* tetragonal Pb₂HfSe₄ (I4/mmm, tetragonal): DFT-LDA (remark: doubtful: it includes the strain energy of another functional's geometry) E_form -0.58 eV/atom
* MgHg2F6 (P-31m): DFT (PBEsol) static k value 8.9
* Ta5WMo4 (P4/mmm): r2SCAN meta-GGA B0 243 GPa
* BrI (Cmcm), -3% biaxial strain in the (001) plane: HSE06+D3 distance from Br to its farthest first-shell neighbor 2.713 Å, lattice strain perpendicular to the (001) planes 1.947 %
* cubic Ti₄Co₃IrAs₄ (P4̄3m, cubic): LDA+U absorption edge at α = 10 μm⁻¹ 1.953 eV, R(589 nm) 57.66 %, refractive index n (λ = 589 nm) 7.082, 589 nm extinction coefficient 1.262, refractive index n (λ = 193 nm) 1.850, 193 nm extinction coefficient 2.611
* tetragonal UAsTe (P4/nmm, tetragonal), (001) biaxial strain, ε∥ = +4.5%, ε⊥ = 0: AM05+SOC magnetic moment per atom 0.60 μB per atom; vs measured: unstrained UAsTe (I4/mmm): saturation moment per atom = 0.43 μB (magnetization)
* hexagonal Mg₄IrPtIn₂ (P6̄m2, hexagonal): DFT (PBEsol) volume 19.2 Å³/atom
* RhPdIn2 (Fm-3m): HISS B0 158 GPa
* K2LiAs (Cmcm): PET-MAD-S 1.6 (machine-learned potential) B0 18 GPa
* hexagonal PbTe (P6₃/mmc, hexagonal), +2% strain applied along the [0001] axis: r2SCAN meta-GGA median photon energy of the optical transitions 2.639 eV, total energy per atom referenced to zero strain 2.294 meV atom⁻¹, uniaxial stress σ (positive in tension) 1.041 GPa
* tetragonal Ba₂CoAuN (P4/mmm, tetragonal), (001) biaxial strain, ε∥ = +1%, ε⊥ = 0: DFT (PBEsol) density of states N(E) averaged over approximately EF ± 0.2 eV 0.467 states/eV per atom, total energy per atom referenced to zero strain 1.867 meV atom⁻¹, average in-plane normal stress (+ tensile, − compressive) 1.401 GPa
* hexagonal Y₂Co₆Al₃B (P6̄m2, hexagonal): optB88-vdW (remark: doubtful) magnetic moment per atom 0.00 μB per atom
* tetragonal Ta₇Mo (I4/mmm, tetragonal), ε_biax = +1.5% in the (001) plane: r2SCAN meta-GGA cell length a 4.717 Å, unit cell dimension c 12.91 Å, mass per unit volume 15.75 g/cm³, average distance from each atom to its closest neighbor 2.843 Å, shortest Ta–X distance (X in the first shell) 2.838 Å, distance from Ta to its farthest first-shell neighbor 3.336 Å
* monoclinic MnSeO₅ (C2/c, monoclinic): DFT (PBEsol) density of states N(E) averaged over approximately EF ± 0.4 eV 0.274 states/eV per atom, spin polarization near the Fermi level 30.69 %, maximum local spin moment 2.480 μB
* orthorhombic Co₂PtNiSi₄ (Amm2, orthorhombic): PET-OMat-S (machine-learned potential) (remark: without LO-TO splitting) highest phonon wavenumber at q = 0 (without LO–TO splitting) 442 cm^-1
* orthorhombic TaWCo₆ (Pmm2, orthorhombic), (001) biaxial strain, ε∥ = +2%, ε⊥ = 0: HSE06 hybrid DFT calculated band-gap energy 0.00 eV
* monoclinic Ba₄PbSeI₂ (P2/m, monoclinic): SevenNet-0 (machine-learned potential) volume 46.5 Å³/atom
* trigonal Pt₂ZnGe₂ (P3̄m1, trigonal), under an applied pressure of 8 GPa: DFT (PBEsol) volume 15.8 Å³/atom
* FrK2AgAu2Bi2 (C2/m): HSE06 hybrid DFT volume 35.0 Å³/atom
* rhombohedral MnRu₂Ga (R3̄m, rhombohedral), ε_biax = +0.75% in the (101̄0) plane: r2SCAN meta-GGA density of states N(E) averaged over approximately EF ± 0.4 eV 0.548 states/eV per atom, maximum local spin moment 3.117 μB, total energy per atom referenced to zero strain 2.148 meV atom⁻¹, average in-plane normal stress (+ tensile, − compressive) 3.354 GPa
* tetragonal CaAl₂Sb (P4/mmm, tetragonal): HSE06 hybrid DFT (remark: doubtful) average vF 6.694 10⁵ m/s
* Mn3SnGe2 (P6/mmm): PBEsol+SOC magnetic moment per atom 0.94 μB per atom
* tetragonal V₃Zn₂ (I4/mmm, tetragonal), +1% strain applied along the [110] axis: N12 density of states N(E) averaged over approximately EF ± 0.2 eV 0.844 states/eV per atom, total energy per atom referenced to zero strain -0.149 meV atom⁻¹, uniaxial stress σ (positive in tension) -0.418 GPa
* trigonal InGaPSb (P3m1, trigonal): BEEF-vdW B0 48 GPa
* cubic HfNiAgAl (F4̄3m, cubic): r2SCAN meta-GGA density of states N(E) averaged over approximately EF ± 0.2 eV 0.457 states/eV per atom, average vF 3.318 10⁵ m/s
* monoclinic TiS₃ (P2₁/m, monoclinic): LC-ωPBE calculated Eg^dir 5.864 eV; vs measured: optical gap = 1.07 eV (at an unstated temperature, from the photocurrent's spectrum, on interconnected ribbons)
* Co2B (I4/mcm), +2.4% biaxial strain in the (001) plane: DFT (PBEsol) total energy per atom referenced to zero strain 14.28 meV atom⁻¹, average in-plane normal stress (+ tensile, − compressive) 10.15 GPa
* monoclinic Rb₂AsGeH (P2₁/m, monoclinic), using the Rb₂AsSnH cell parameters: DFT (PBEsol) GH 8.26 GPa, E_VRH 20.00 GPa, Poisson's ratio (Hill) 0.210, longitudinal sound speed in the polycrystalline material 2.559 km/s, speed of sound (shear waves, polycrystal) 1.550 km/s, Debye temperature from elastic constants 162.6 K
* CsKSe (P4/nmm), on the lattice of CsTlSe: rMS-RPBEl effective mass of electrons 0.32 m_e
* BePbHgSe3 (Cm): MACE-MPA-0 (machine-learned potential) E_form -0.38 eV/atom
* trigonal LaLuCu₂O₄ (P3̄m1, trigonal): DFT (PBEsol) effective mass of electrons 0.77 m_e
* cubic K₃NaNb₄O₁₂ (Im3̄m, cubic), (111) biaxial strain, ε∥ = -3.6%, ε⊥ = 0: DFT (PBEsol) (remark: doubtful) mh* (harmonic average over directions) 1.419 m_e